Gd2CoAl4Ge2 (I4/mmm): calculated and measured properties

Lattice constant a: measured: 4.139 Å (295 K, powder X-ray diffraction) | calculated: DFT (PBEsol) 4.103 Å
Lattice constant c: measured: 19.543 Å (295 K, powder X-ray diffraction) | calculated: DFT (PBEsol) 19.44 Å